Calculated properties

| Compound | Symmetry | Case | Functional | Remark | Result | measured |
|---|---|---|---|---|---|---|
| monoclinic BiSiF7 | P2_1, no. 4 | - | DFT (r2SCAN) | - | vibrational frequency with the highest IR intensity 695 cm^-1; IR intensity of the most intense mode 885 km/mol; total IR intensity 4416 km/mol; maximum polar-mode LO frequency ωLO 834 cm^-1 | - |
| triclinic BaLaZnNbO6 | P1, no. 1 | - | DFT (r2SCAN) | - | phonon free energy at 50 K 54 meV atom⁻¹; phonon free energy at 100 K 52 meV atom⁻¹; phonon free energy at 200 K 39 meV atom⁻¹; phonon free energy at 298 K 18 meV atom⁻¹; phonon free energy at 600 K -84 meV atom⁻¹; phonon free energy at 1000 K -277 meV atom⁻¹ | - |
| orthorhombic La3SnO6 | Cmc2_1, no. 36 | - | r²SCAN with spin–orbit coupling | The undoped crystal's own electrons and holes change the coefficient by 10 μV/K or more up to 10²⁰ per cm³ at 300 K, up to 10²⁰ at 600 K and up to 10²¹ at 900 K, and the second set's often at heavier doping and lower temperature too. Those values, of which some even have their sign reversed, hang on the gap, and on giving electrons and holes the same relaxation time. r2SCAN can close a real gap. HSE06 gives these bands no gap | Sa (undoped, 300 K) -2 uV/K; Sa (undoped, 600 K) -2 uV/K; Sa (undoped, 900 K) -3 uV/K; undoped b-axis Seebeck coefficient at 300 K -1 uV/K; undoped b-axis Seebeck coefficient at 600 K -1 uV/K; undoped b-axis Seebeck coefficient at 900 K -2 uV/K | - |
| NaCaBe2(BO3)2F | Cc | - | DFT (r2SCAN) | - | stiffness coefficient c46 3.0 GPa | - |
| cubic CaPd3O4 | Pm-3n, no. 223 | - | DFT (r2SCAN) | - | calculated electronic band gap 0.00 eV | band gap = 0.25 eV (cubic NaPt3O4-type, ceramic, transport measurements) |
| ZrMoO4 | C2/m | - | r²SCAN+U | - | phonon free energy at 50 K 67 meV atom⁻¹; phonon free energy at 100 K 66 meV atom⁻¹; phonon free energy at 200 K 58 meV atom⁻¹; phonon free energy at 298 K 43 meV atom⁻¹; phonon free energy at 600 K -40 meV atom⁻¹; phonon free energy at 1000 K -204 meV atom⁻¹ | - |
| MoC4O4F6 | P-1 | - | r²SCAN+U+rVV10 | without LO-TO splitting | maximum zone-center phonon frequency (no LO-TO splitting) 1651 cm^-1 | - |
| trigonal MnTiWO6 | P-31c, no. 163 | - | r²SCAN+U and HSE06 | has imaginary modes | high-frequency dielectric constant 5.17; RI 2.27; birefringence Δn 0.351; below-gap reflectance 0.151; αel 14.2 Å³ per formula unit; maximum polar-mode LO frequency ωLO 767 cm^-1 | - |
| tetragonal MgInAlS4 | I-4, no. 82 | - | DFT (r2SCAN) | - | phonon free energy at 50 K 45 meV atom⁻¹; phonon free energy at 100 K 42 meV atom⁻¹; phonon free energy at 200 K 27 meV atom⁻¹; phonon free energy at 298 K 3 meV atom⁻¹; phonon free energy at 600 K -110 meV atom⁻¹; phonon free energy at 1000 K -319 meV atom⁻¹ | - |
| melilite-type Dy2Be2GeO7 | - | - | DFT (r2SCAN) | - | phonon free energy at 50 K 83 meV atom⁻¹; phonon free energy at 100 K 82 meV atom⁻¹; phonon free energy at 200 K 74 meV atom⁻¹; phonon free energy at 298 K 60 meV atom⁻¹; phonon free energy at 600 K -14 meV atom⁻¹; phonon free energy at 1000 K -166 meV atom⁻¹ | - |
| ABW-type RbAlSiO4 | - | - | DFT (r2SCAN) | - | maximum polar-mode LO frequency ωLO 1170 cm^-1 | - |
| tetragonal Ba2ScO3F | I4mm, no. 107 | evaluated at temperature T = 300 K | DFT (r2SCAN) | - | 3rd-order/2nd-order force ratio in percent for thermal displacements with classical statistics 14; percentage share of four-phonon interactions in the scattering of heat-conducting phonons 12; off-diagonal contribution to lattice thermal conductivity in percent 7 | - |
| orthorhombic Co2Mn3O8 | Pmn2_1, no. 31 | evaluated at temperature T = 600 K | r²SCAN+U | - | median mean free path of heat-carrying phonons 32 nm; median group speed of heat-conducting phonon modes 3.9 km/s; τ_median of heat-conducting phonons 7.5 ps | - |
| tetragonal Sr3EuCl8 | I4/mmm, no. 139 | evaluated at temperature T = 300 K | r²SCAN+rVV10 | - | 3rd-order/2nd-order force ratio in percent for thermal displacements with classical statistics 23; percentage share of four-phonon interactions in the scattering of heat-conducting phonons 10; off-diagonal contribution to lattice thermal conductivity in percent 15 | - |
| monoclinic silver(II) oxide | - | - | r²SCAN with spin–orbit coupling | The undoped crystal's own electrons and holes change the coefficient by 10 μV/K or more up to 10¹⁹ per cm³ at 300 K, up to 10²⁰ at 600 K and up to 10²¹ at 900 K, and the second set's often at heavier doping and lower temperature too. Those values, of which some even have their sign reversed, hang on the gap, and on giving electrons and holes the same relaxation time. r2SCAN usually makes a gap too narrow. HSE06 gives these bands a gap of 0.84 eV | intrinsic conductivity per unit relaxation time (σ/τ) at T = 300 K 0.28 ×10¹⁸ per Ω m s; intrinsic conductivity per unit relaxation time (σ/τ) at T = 600 K 3.8 ×10¹⁸ per Ω m s; intrinsic conductivity per unit relaxation time (σ/τ) at T = 900 K 11 ×10¹⁸ per Ω m s | - |
| Zr3Pd4As4 | Pm | - | HSE06 with spin–orbit coupling | - | undoped Seebeck coefficient along the third-best conducting direction at 300 K -10 uV/K; undoped Seebeck coefficient along the third-best conducting direction at 600 K -13 uV/K; undoped Seebeck coefficient along the third-best conducting direction at 900 K -15 uV/K | - |